With PBEsol, we obtain for Nb₃CN [R3m, No. 160] a compression modulus of 269 GPa.
Calculations on GaSrSiH [P3m1, No. 156] (+2% biaxial strain parallel to (0001), zero out-of-plane strain) with PBE+D3(BJ) yield a theoretical energy gap of 0.24 eV.
Calculations on wurtzite ZnS [P6₃mc, No. 186] ((0001) biaxial strain, ε = +1.5%) with r2SCAN yield a theoretical energy gap of 2.72 eV. As measured, unstrained ZnS (2H, P63mc) has a band gap of 3.91 eV (2 K, gap at Gamma).
Calculations on half-Heusler FeTaSb with LDA yield a theoretical energy gap of 0.85 eV. As measured, it has a band gap of 0.53 eV (room-temperature FTIR reflectance).
Calculations on Ta3WC2 [P3m1] with PBEsol yield a C33 of 531.2 GPa, a C44 of 142.5 GPa, an isotropically averaged Drude plasma energy of 4.605 eV, a Drude ħω_p (ab-plane component) of 4.443 eV, an intraband plasma energy for polarisation parallel to the c axis of 4.912 eV and a (ρλ)_avg over directions of 14.60 10⁻¹⁶ Ω m².
With LDA, we obtain for rocksalt BaSe (pressurized to 1.5 GPa) an average volume per atom of 33.2 A^3/atom. Experimentally, BaSe (Fm-3m) at ambient pressure has a volume of 35.94 Å³/atom (diffraction).
With PBEsol, we obtain for HfZrNi4Si4 [Cmmm] a theoretical energy gap of 0.00 eV.
With MACE-MPA-0+D3(BJ) (machine-learned potential), we obtain for Al₂YScN₄ [P4mm, No. 99] an average volume per atom of 11.0 A^3/atom.
With non-SCC DFTB (tight binding), we obtain for β-cristobalite SiO2 [I-42d] (at 8 GPa) (remark: doubtful: it relaxed to a cell whose proportions differ from the given one's by over 8%) an average volume per atom of 10.4 A^3/atom. Experimentally, SiO2 (P3121) at ambient pressure has a volume of 12.58 Å³/atom (diffraction).
With MEAM (force field), we obtain for Li [Im-3m] (at 0.5 GPa) an average volume per atom of 20.5 A^3/atom. Experiment gives Li (Im-3m) at ambient pressure a volume of 21.63 Å³/atom (293 K, diffraction).
With B3LYP, we obtain for ZnO a theoretical energy gap of 2.89 eV. As measured, it has a band gap of 3.4 eV.
Calculations on cubic BaCl2 [Fm-3m] (at 4 GPa) with LDA yield an electron effective mass of 0.79 m_e.
With r2SCAN, we obtain for Ga₂ScYN₄ [P4mm, No. 99] (remark: doubtful) an electron effective mass of 0.33 m_e.
With PET-OMAD-S (machine-learned potential), we obtain for WVC [Pmn2₁, No. 31] a G_VRH of 140.7 GPa, an aggregate Young's modulus Y (VRH) of 361.0 GPa, a Hill-averaged Poisson ratio of 0.283, a polycrystalline longitudinal elastic wave velocity vl of 6.244 km s⁻¹, a polycrystalline shear wave velocity of 3.436 km s⁻¹ and a Debye temperature derived from elastic moduli of 505.7 K.
With r2SCAN, we obtain for BaCO3 [R3m] (+4.5% uniaxial strain along [0001]) a unit cell dimension a of 5.317 Å, a mass density of 4.286 g cm⁻³, an average nearest-neighbour interatomic distance of 1.584 Å, a shortest O–neighbor distance in the first coordination shell of 1.294 Å and a d_max from O to its first coordination shell of 1.294 Å. Experiment gives unstrained BaCO3 (witherite, Pnma) a density of 4.3 g/cm³.
With PBE, we obtain for AlBN₂ [P3m1, No. 156] ((101̄0) biaxial strain, ε = -1.2%) a strain energy per atom of 4.082 meV/atom and an average in-plane stress (σxx + σyy)/2 (tensile > 0) of -6.372 GPa.
Calculations on Au₃CsTe₂ [P3̄m1, No. 164] with PBEsol yield an average volume per atom of 32.8 A^3/atom.
Calculations on NiAs-type SnCu [P63/mmc] (+2.4% biaxial strain in the (0001) plane, other dimensions held) with r2SCAN yield a basal-plane ρλ of 8.665 10⁻¹⁶ Ω m², a ρλ along the c-axis of 10.40 10⁻¹⁶ Ω m², a strain energy per atom of 13.60 meV/atom and an average in-plane stress (σxx + σyy)/2 (tensile > 0) of 4.654 GPa.
With PBEsol, we obtain for AlAs (+1.5% axial strain in the [001] direction) a mass density of 3.676 g cm⁻³, an average nearest-neighbour interatomic distance of 2.464 Å, a shortest As–neighbor distance in the first coordination shell of 2.464 Å, a d_max from As to its first coordination shell of 2.464 Å and a mean ε_trans of -0.490 %. In the lab, unstrained AlAs (cubic, F-43m) shows a density of 3.76 g/cm³ (300 K).
Calculations on AlGa₂As₂Sb [I4̄m2, No. 119] with MACE-MPA-0 (machine-learned potential) yield a ΔEf of -0.31 eV atom⁻¹.
With PBEsol, we obtain for YSn3 [Pm-3m] (on the lattice of YIn3) a lowest optical-branch frequency at the BZ center (negative for an imaginary mode) of 84.68 cm-1, a λep of 0.845 and an electron mean free path at room temperature of 5.504 nm.
Calculations on chalcopyrite NaPN₂ [I4̄2d, No. 122] ((001) biaxial strain, ε = +1.5%) with PBEsol yield an average volume per atom of 11.0 A^3/atom. Experimentally, unstrained NaPN2 (I-42d) has a volume of 10.78 Å³/atom (diffraction).
With rev-vdW-DF2, we obtain for InGaN₂ [I4̄2d, No. 122] (remark: doubtful: the gap is so narrow that the bands may be inverted) an electron effective mass of 0.03 m_e.
Calculations on Bi₂LuO₄Br [P4/mmm, No. 123] with PBE yield an average volume per atom of 18.0 A^3/atom. When it is measured, the volume is 16.82 Å³/atom (diffraction).